DFT results

alpha-SnSe (Pnma), +4.5% shear strain between [100] and [001] / r2SCAN+rVV10 / conduction-band effective mass 0.22 m_e
ordered Sn$_{0.25}$Ge$_{0.75}$S$_{0.25}$Te$_{0.25}$Se$_{0.5}$ (Aem2) / hybrid DFT (HSE06) (remark: doubtful: it includes the strain energy of another functional's geometry) / total energy with respect to the Pm configuration with 62% unlike-atom pairs 10.54 meV/atom
La$_7$O$_5$F$_{11}$ (C2) / SevenNet-l3i5 (machine-learned potential) / enthalpy of formation -3.98 eV atom⁻¹
TiMoRuIr5 (Pmm2) / mBEEF (remark: doubtful: it includes the strain energy of another functional's geometry) / enthalpy of formation -0.53 eV atom⁻¹
CaTaNO2 (Imma) / hybrid DFT (HSE06) / theoretical electronic band gap 1.52 eV [experiment: CaTaNO2 (perovskite, Pnma): band gap 2.4 eV]
Y2NOCl (P3m1) / SevenNet-l3i5 (machine-learned potential) / bulk modulus 79 GPa
Na$_2$Se$_5$ (C2/m) / MN15-L / energy at which optical absorption first reaches 10 per micrometre 1.747 eV / optical reflectance for 589 nm light 39.05 % / n(589 nm) 4.078 / k (589 nm) 0.988 / n(193 nm) 1.484 / k (193 nm) 1.398
CoGe2 (Cmce), +2% uniaxial strain along [100], other dimensions held / DFT (r2SCAN) / DOS within ~0.4 eV of E$_F$ 0.408 states/eV per atom / elastic strain energy 4.041 meV/atom / σ$_{uniaxial}$ (tensile > 0) 4.607 GPa
YCo3 (R-3m) / vdW-DF-cx / DOS within ~0.4 eV of E$_F$ 1.373 states/eV per atom / spin polarization near E$_F$ -53.78 % / largest atomic spin magnetic moment 1.382 μ_B [experiment: ordered moment 0.65 μB (for Co, 50 K, neutron powder diffraction)]
Si$_2$C$_3$ (C2/m), uniaxial [100] strain of +1% / DFT-PBEsol / m$_h$* (harmonic average over directions) 0.420 m_e / elastic strain energy 1.195 meV/atom / σ$_{uniaxial}$ (tensile > 0) 3.955 GPa
Zr3TiSe8 (Cmmm) / sX-LDA / theoretical E$_g$^dir 0.231 eV
Zr$_3$Pd$_4$In$_2$ (P$\bar{3}$m1) / HISS / theoretical electronic band gap 0.00 eV